According to DFT-PBEsol, the Pb_Al defect in B2 nickel monoaluminide (Pm-3m, #221) (substituted fraction x = 1/16) has a unit cell dimension a of 2.890 Å, an average of the 8 shortest interatomic distances from the doping site of 2.600 Å and a relative change in mean atomic volume of 2.845 %.
At the LAK level, the Cl_Se defect (site 1 of 4) in WMoS2Se2 (Pm, #6) (Cl doping level: 12.5%) shows a calculated largest energy gap near the Fermi level of 0.876 eV and a calculated occupied-unoccupied gap of 0.000 eV. When WMoS2Se2 (alloy, P63/mmc) is measured, the optical gap is 1.74 eV (nanostructure, UV-Vis absorbance).
At the WC level, the theta-alumina (100) surface (t_film = 5.7 Å) (remark: doubtful: it includes the strain energy of another functional's geometry) shows a surface energy γ of 0.96 J m-2. As measured, Al2O3 (phase not stated) has a mean surface energy of 0.905 J/m² (face).
According to DFT-PBEsol, the wurtzite indium antimonide (11-20) surface (t_film = 9.2 Å) has a surface energy γ of 0.38 J m-2.
According to DFT (LDA), Si9Ge3N16 (P1) has an excess enthalpy over a mechanical mixture of P31c Ge3N4 and P31c Si3N4 of 2.980 meV/atom.
According to DFT-PBEsol, Ge3SnSi2N8 (Pm, #6) has a cell volume per atom of 12.3 Å³ per atom.
According to DFT-PBEsol, the (110) surface of zinc-blende ZnS (F-43m) (9.5 Å film) has a calculated lowest direct band-gap energy E_dir of 2.399 eV. Measurements on bulk ZnS (zincblende, F-43m) find a band gap of 3.7 eV (300 K).
At the DFT-PBEsol level, InAlBN3 (Cm, #8) shows a unit cell dimension a of 12.56 Å, a length of lattice vector b of 2.918 Å and a unit cell dimension c of 7.832 Å.
According to MACE-MPA-0 (machine-learned potential), HfTiZr2Si4O16 (C2) has a cell volume per atom of 9.9 Å³ per atom.
At the PET-OMat-S (machine-learned potential) level, the neutral V_C defect in PbGeC2 (P-4m2, #115) (32-atom cell, chemical potentials of the pure elements) shows an E_form of -0.61 eV.
At the DFT-r2SCAN level, delta-hafnium nitride shows a density of states N(E) averaged over approximately E_F ± 0.4 eV of 0.301 states/eV per atom, a G_H of 166.5 GPa, an isotropic Young's modulus in the Voigt–Reuss–Hill (VRH) scheme of 417.8 GPa, an elastic stiffness c11 of 612.3 GPa, an elastic stiffness c12 of 119.4 GPa and an elastic stiffness c44 of 127.4 GPa. In the lab, HfN (Fm-3m) shows a shear modulus of 202 GPa (cubic), a Young's modulus of 420 GPa (ceramic, 298 K, 5% porosity), a C11 of 679 GPa (rock salt), a C12 of 119 GPa (rock salt) and a C44 of 150 GPa (rock salt).
According to DFT-PBEsol, the InGaP2 (11-20) surface (R-3m, #166) (t_film = 5.6 Å) has a surface energy γ of 0.86 J m-2.
According to DFT-PBEsol, a neutral Si vacancy (next to 9 Si, 3 Ti and 2 W) in TiWSi4 (F222) (36-atom cell) has a density of states N(E) averaged over approximately E_F ± 0.4 eV of 0.337 states/eV per atom.
At the DFT-PBEsol level, FeCo3PtNi3 (P-4m2) shows a unit cell dimension a of 3.550 Å, a unit cell dimension c of 7.066 Å, a theoretical density of 11.26 g/cm^3, an average nearest-neighbour interatomic distance of 2.469 Å and a mean separation ⟨d⟩ between platinum and its 12 closest neighbors of 2.538 Å.
At the DFT (LDA) level, a sheet of WS2 shows a calculated largest energy gap near the Fermi level of 1.948 eV and a calculated occupied-unoccupied gap of 1.948 eV.
At the DFT-PBEsol level, the AgTlSe (010) surface (Pnma, #62) (t_film = 6.9 Å) shows an electron affinity χ of 3.99 eV.
According to DFT-PBE, the In_Hf defect in hafnium silicate (P6_3mc, #186) (In doping level: 25%) has an average of the 4 shortest interatomic distances from the doping site of 2.051 Å and a relative change in mean atomic volume of -2.520 %.
At the DFT-r2SCAN level, the bcc strontium (001) surface (t_film = 16.3 Å) shows a surface energy γ of 0.38 J m-2.
At the DFT-PBE level, the LaPtGe (110) surface (I4_1md, #109) (t_film = 6.1 Å) shows an average nearest-neighbour interatomic distance of 2.645 Å, a film thickness (nucleus to nucleus) of 4.538 Å and a shortest interatomic distance of 2.458 Å.
At the DFT-r2SCAN level, the Bi_Sn defect in CFTS (Fmm2, #42) (substituted fraction x = 1/4) (remark: doubtful) shows a total spin moment m_s of the cell of 0.226 μ_B and a maximum site-projected spin moment of 3.328 μ_B.
According to HSE06@PBE, the neutral Ge_Si defect (6-fold site) in GeSi5N8 (F-43m, #216) (calculated in a cell of 28 atoms) has a calculated largest energy gap near the Fermi level of 4.253 eV and a calculated occupied-unoccupied gap of 4.253 eV.
At the DFT-PBEsol level, TaNbN (P4/nmm, #129) shows a cell volume per atom of 12.8 Å³ per atom.
According to DFT-PBE, Si2CGe (P3m1, #156) has a density of states N(E) averaged over approximately E_F ± 0.4 eV of 0.211 states/eV per atom.
According to DFT-PBEsol, AlIn3N4 (P6_3mc, #186) has an excess enthalpy over a mechanical mixture of P63mc InN and P63mc AlN of 23.41 meV/atom.
According to DFT-PBE, the TiPtSi2 (100) surface (Pmn2_1, #31) (t_film = 8.1 Å) has a surface energy γ of 1.05 J m-2.
At the PBE+D3(BJ) level, a freestanding sheet of Ga2SeS (R3m, #160) (thickness of 4 layers) (remark: doubtful) shows an ionization potential of 5.84 eV.
According to HSE03, Mg2ZnO3 (P21/m) has a calculated largest energy gap near the Fermi level of 4.678 eV and a calculated occupied-unoccupied gap of 4.678 eV.
At the PBEsol+D3(BJ) level, a freestanding sheet of BiSb3S3Te3 (Cm, #8) (thickness of 2 layers) (remark: doubtful) shows an electron affinity χ of 5.48 eV.
According to DFT-HSE06, the (11-20) surface of hexagonal WO3 (P6/mmm) (12.4 Å film) has an electron affinity χ of 6.19 eV. As measured, WO3 (P21/c) has an electron affinity of 6.4 eV.
According to DFT-PBE, Sb substituting for Si (site 1 of 2) in MoSi2C3 (P3m1) (25% Sb) has an average of the 4 shortest interatomic distances from the doping site of 2.404 Å and a relative change in mean atomic volume of 19.03 %.
According to DFT-r2SCAN, SnSi (F-43m) has a G_H of 41.77 GPa, an isotropic Young's modulus in the Voigt–Reuss–Hill (VRH) scheme of 103.0 GPa, an enthalpy of mixing ΔH_mix with respect to pure Fd-3m silicon and Fd-3m tin of 161.1 meV/atom, a Poisson's ratio (Hill) of 0.233, a polycrystalline longitudinal sound velocity of 5.193 km/s and an aggregate shear-wave velocity V_S of 3.063 km/s.
According to DFT-PBEsol, BaMg14Ga (Amm2, #38) has a density of states N(E) averaged over approximately E_F ± 0.4 eV of 0.490 states/eV per atom.